formula  symmetry  system  theory  remark  result  experiment
Ga7P2As5  I-4m2  neutral As vacancy (site 2 of 3), 28-atom cell  MN15  doubtful: a missing or small moment may come from starting with too little spin, or none  calculated widest gap near the Fermi level 0.492 eV; calculated gap between filled and empty levels 0.000 eV; net spin moment of the cell 0.000 μB; largest spin moment on one atom 0.000 μB  -
NbIr2Rh  P4/mmm, tetragonal  Ta_Nb, x_Ta = 12.5%  WC  -  density of states within about 0.4 eV of the Fermi level 0.475 states/eV per atom  -
ZrCoPt2  -  thin film exposing the (100) face, ~8 Å thick ({110} of the parent tetragonal lattice), outermost Co replaced by Ir  BEEF-vdW  -  work function 4.5 eV  -
paramelaconite (Cu4O3)  -  -  MS0  -  density of states within about 0.4 eV of the Fermi level 0.069 states/eV per atom; spin polarisation near the Fermi level -31.89 %; largest spin moment on one atom 0.664 μB  ordered moment 0.46 μB (single crystal, for Cu, single-crystal neutron diffraction)
Co2PtTe6  P-31m, trigonal  (11-20)-oriented surface, 13.4 Å slab  EV93  -  work function 4.6 eV  -
β-Nb2C  P-31m  (11-20) surface, 10.8 Å film  r2SCAN+SOC  -  work function 3.3 eV  -
WZ AlAs  -  (11-20)-oriented surface, 18.0 Å slab  rSCAN  -  calculated smallest direct gap 1.984 eV  bulk AlAs (F-43m): smallest direct gap 3.13 eV (Γ point)
L10 VIr  P4/mmm  -  PBEsol+DMFT  -  largest lasting moment of a d shell in the paramagnet 0.302 μB; largest instantaneous moment of a d shell 1.865 μB  -
Hf2PtS4Se2  P3m1, trigonal  neutral V_S (site 4 of 4), 36-atom host supercell  TASK  -  net spin moment of the cell 2 μB; largest spin moment on one atom 0.297 μB  -
Ag2HgSnS3Te  Cm, monoclinic  -  hybrid DFT (HSE06)  -  lattice constant a 8.500 Å; lattice constant b 8.254 Å; lattice constant c 7.421 Å; density 5.854 g/cm³; mean distance to the nearest neighbour 2.521 Å; β of the conventional cell 124.2 °  -
CaGe3  -  thin film exposing the (101) face, ≈13 Å thick, Ge → Sn substitution at the outermost Ge sites  hybrid DFT (HSE06)  -  calculated band gap 0.0 eV  -
SrPd2Ge2  I4/mmm  Ba substituting for Sr, 1 in 5  DFT (r2SCAN)  -  lattice constant a 4.417 Å; lattice constant c 10.39 Å; mean distance from the doped site to its 18 nearest neighbours 3.474 Å; change in volume per atom 1.796 %  -
Fe2RhAu  I4/mmm, tetragonal  -  PET-OMat-S (machine-learned potential)  without LO-TO splitting  highest zone-center phonon frequency 222 cm-1  -
TaCoNiAl  F-43m, cubic  (1 1 0)-oriented surface, 4.2 Å slab  HISS  -  calculated band gap 0.0 eV  -
Mg3ZnSe4  P-43m, cubic  -  DFT-PBEsol  -  elastic constant C44 24.59 GPa; Poisson's ratio (Hill average) 0.349  -
Hf4AlC2Se  P-6m2  (11-20) surface, 6.6 Å film  DFT-PBEsol  -  density of states within about 0.2 eV of the Fermi level 0.581 states/eV per atom  -
Ta2WSi2  P4/mbm, tetragonal  (1 0 1)-oriented surface, 12.4 Å slab  HISS  doubtful: it includes the strain energy of another functional's geometry  surface energy 2.7 J/m2  -
Nb3Te2  I4/mmm  -  vdW-DF3-opt1  -  density of states within about 0.4 eV of the Fermi level 0.575 states/eV per atom  -
YbCu2Si2  I4/mmm  (100) surface, 5.9 Å film  DFT-PBEsol  -  surface energy 1.7 J/m2  -
Y8C3NS4  R-3m, rhombohedral  neutral V_C, 32-atom host supercell, chemical potentials taken from the elemental phases  hybrid DFT (HSE06)  doubtful: it includes the strain energy of another functional's geometry  formation energy 1.9 eV  -
Sc3Ru4Si  P4/mmm, tetragonal  neutral Ru_Si, 32-atom host supercell, chemical potentials taken from the elemental phases  AM05  doubtful: it includes the strain energy of another functional's geometry  formation energy 2.5 eV  -
D019 MoCo3  -  Hf_Mo, 1-in-6 replacement  DFT-PBEsol  -  substitution energy -0.6 eV  -
NaY2AgSe4  P2/m, monoclinic  Cd_Ag, 1-in-4 replacement  DFT (r2SCAN)  -  lattice constant a 7.197 Å; lattice constant b 4.120 Å; lattice constant c 7.116 Å; mean distance from the doped site to its 6 nearest neighbours 2.944 Å; change in volume per atom 0.476 %  -
CePtIn  P-62m, hexagonal  -  DFT (LDA)  doubtful: the average over energy may be far from the value at the Fermi level itself, and can even change the other way  density of states within about 0.4 eV of the Fermi level 3.483 states/eV per atom  -